{"formula": "Ba2TiZrO6", "sg": "P4/mmm", "xc": "PBEsol", "density [g/cm³]": 6.213, "mean distance to the nearest neighbour [Å]": 2.169, "lattice constant a [Å]": 4.096, "lattice constant c [Å]": 8.121, "mean distance from the Ti site to its 6 nearest neighbours [Å]": 2.010}
{"formula": "orthorhombic FePt2Ni", "sg": "Pmmm", "case": "+2.4% uniaxial strain parallel to [001]", "experiment": "unstrained FePt2Ni (ferronickelplatinum, P4/mmm): density 15.39 g/cm³ (calculated from X-ray cell)", "xc": "PBEsol", "lattice constant a [Å]": 2.676, "lattice constant b [Å]": 3.585, "lattice constant c [Å]": 5.514, "density [g/cm³]": 15.85, "mean distance to the nearest neighbour [Å]": 2.624, "shortest distance from Fe to its first shell of neighbours [Å]": 2.633}
{"formula": "tetragonal ordered Hf0.5Zr0.5Se2", "sg": "I-4m2", "xc": "SevenNet-0+D3(BJ) (machine-learned potential)", "volume [Å³/atom]": 25.2}
{"formula": "tetragonal Ni2InBi", "sg": "P4mm", "case": "at 8 GPa", "xc": "PBEsol", "lattice constant a [Å]": 3.506, "lattice constant c [Å]": 5.279, "density [g/cm³]": 11.29, "mean distance to the nearest neighbour [Å]": 2.498, "shortest distance from Bi to its first shell of neighbours [Å]": 2.531, "longest distance from Bi to its first shell of neighbours [Å]": 2.748}
{"formula": "hexagonal Ni6Si2Ge", "sg": "P-6", "case": "at 10 GPa", "xc": "r2SCAN", "density of states within about 0.2 eV of the Fermi level [states/eV per atom]": 0.299}
{"formula": "trigonal InGa3Al2P6", "sg": "P3m1", "xc": "MACE-MPA-0 (machine-learned potential)", "bulk modulus [GPa]": 82}
{"formula": "trigonal Ga5AlAs6", "sg": "P3m1", "xc": "GLLB-SC", "mean electron mass [m_e]": 0.04}
{"formula": "trigonal CdZn5S6", "sg": "P3m1", "xc": "Stillinger-Weber (force field)", "elastic constant C44 [GPa]": 23.98}
{"formula": "rhombohedral PbHgSe2", "sg": "R3m", "xc": "PBE+D3(BJ)", "volume [Å³/atom]": 32.0}
{"formula": "SrPb3", "sg": "Pm-3m", "case": "+1% biaxial strain in the (111) plane", "experiment": "unstrained SrPb3 (P4/mmm): volume 30.84 Å³/atom (diffraction)", "xc": "SCAN", "volume [Å³/atom]": 31.4}
{"formula": "orthorhombic Nb3W3Zn4", "sg": "Amm2", "case": "under biaxial strain of -3.6% in the (010) plane", "xc": "PBE", "density of states within about 0.2 eV of the Fermi level [states/eV per atom]": 0.425, "energy relative to the unstrained cell [meV/atom]": 50.12, "mean in-plane stress, positive in tension [GPa]": -14.41}
{"formula": "trigonal In2Al4N5As", "sg": "P3m1", "xc": "rev-vdW-DF2", "energy of formation [eV/atom]": -0.87}
{"formula": "rhombohedral Na2Mn3TaO8", "sg": "R-3m", "xc": "WC", "remark": "not the ground state", "net moment [μB/atom]": 0.86}
{"formula": "cubic vanadium monoselenide", "sg": "Fm-3m", "case": "starting from the R-3m structure", "xc": "PBEsol", "remark": "not the ground state", "energy of formation [eV/atom]": -0.31}
{"formula": "monoclinic GeSiN2O", "sg": "P21", "case": "under biaxial strain of +2.4% in the (001) plane", "xc": "PBEsol", "mean electron mass [m_e]": 0.41}
{"formula": "trigonal PbRuPAs", "sg": "P3m1", "xc": "LDA", "volume [Å³/atom]": 22.6}
{"formula": "GeBiSb3Te7", "sg": "P3m1", "case": "-0.75% biaxial strain in the (0001) plane", "xc": "rev-vdW-DF2", "energy relative to the unstrained cell [meV/atom]": 0.796, "mean in-plane stress, positive in tension [GPa]": -0.527}
{"formula": "monoclinic ordered Mg1.5Zn1.5WN4", "sg": "Pm", "case": "under biaxial strain of +3% in the (001) plane", "xc": "HSE06@PBE", "calculated band gap [eV]": 4.04}
{"formula": "CsAu3Se2", "sg": "P-3m1", "case": "-2.25% biaxial strain in the (10-10) plane, other dimensions held", "xc": "MACE-MPA-0+D3(BJ) (machine-learned potential)", "lowest optical phonon at the zone centre (negative if imaginary) [cm⁻¹]": 33.65}
{"formula": "monoclinic IrPt3Si4", "sg": "Pm", "case": "shear strain of +4.5% between the [001] and [010] directions", "xc": "PBE", "mean distance to the nearest neighbour [Å]": 2.416, "shortest distance from Pt to its first shell of neighbours [Å]": 2.414, "longest distance from Pt to its first shell of neighbours [Å]": 3.010}
{"formula": "rhombohedral MgZn5O6", "sg": "R3", "case": "under biaxial strain of -2% in the (0001) plane", "xc": "PBE", "calculated band gap [eV]": 1.33}
{"formula": "CoAu2InBi", "sg": "P3m1", "xc": "SevenNet-l3i5 (machine-learned potential)", "shear modulus (Hill average) [GPa]": 8.47, "Young's modulus (Hill average) [GPa]": 23.61, "elastic constant C11 [GPa]": 76.11, "elastic constant C12 [GPa]": 64.45, "elastic constant C13 [GPa]": 21.06, "elastic constant C33 [GPa]": 31.23}
{"formula": "trigonal GeBiSb3S7", "sg": "P3m1", "xc": "PBE", "mean electron mass [m_e]": 0.23}
{"formula": "cubic ordered SnHf0.5Zr0.5O3", "sg": "Fm-3m", "xc": "PBEsol", "density [g/cm³]": 7.200, "mean distance to the nearest neighbour [Å]": 2.221, "lattice constant a [Å]": 8.225, "mean distance from the Zr site to its 6 nearest neighbours [Å]": 2.066}
{"formula": "VFe2Al", "sg": "Fm-3m", "case": "-1.5% uniaxial strain along [001]", "xc": "PBEsol", "lowest optical phonon at the zone centre (negative if imaginary) [cm⁻¹]": 236.6}
{"formula": "rhombohedral Zn2HfSnO6", "sg": "R3", "case": "under biaxial strain of +2.4% in the (11-20) plane", "xc": "PBEsol", "lattice constant c [Å]": 14.53, "density [g/cm³]": 7.444, "mean distance to the nearest neighbour [Å]": 2.003, "shortest distance from O to its first shell of neighbours [Å]": 1.970, "longest distance from O to its first shell of neighbours [Å]": 2.407, "strain normal to the (11-20) plane [%]": -2.067}
{"formula": "monoclinic ordered Hf0.5Ti0.5O2", "sg": "P21", "xc": "PET-MAD-S 1.6 (machine-learned potential)", "volume [Å³/atom]": 10.6}
{"formula": "cubic titanium disilicide", "sg": "Fm-3m", "xc": "PBE", "remark": "doubtful: the cell is unstable against strain in DFT", "elastic constant C11 [GPa]": 4.16, "elastic constant C12 [GPa]": 133.3, "elastic constant C44 [GPa]": -36.98}
{"formula": "orthorhombic FeNiSSe", "sg": "Pmm2", "case": "under biaxial strain of -1% in the (001) plane", "xc": "rev-vdW-DF2", "volume [Å³/atom]": 17.1}
{"formula": "hexagonal CaAuGe", "sg": "P-62m", "xc": "r2SCAN", "density [g/cm³]": 8.204, "mean distance to the nearest neighbour [Å]": 2.806, "lattice constant a [Å]": 7.023, "lattice constant c [Å]": 4.402, "mean distance from the Au site to its 12 nearest neighbours [Å]": 3.083}
{"formula": "SnHfS4", "case": "sheet, in the SnPtS4 lattice", "xc": "optB88-vdW", "remark": "doubtful: the gap is so narrow that the bands may be inverted", "hole mass (harmonic mean over directions) [m_e]": 0.317}
{"formula": "RhAgCd2", "sg": "Fm-3m", "case": "on the lattice of AuAgCd2", "xc": "LDA", "density of states within about 0.2 eV of the Fermi level [states/eV per atom]": 0.470, "mean Fermi velocity [10⁵ m/s]": 7.031}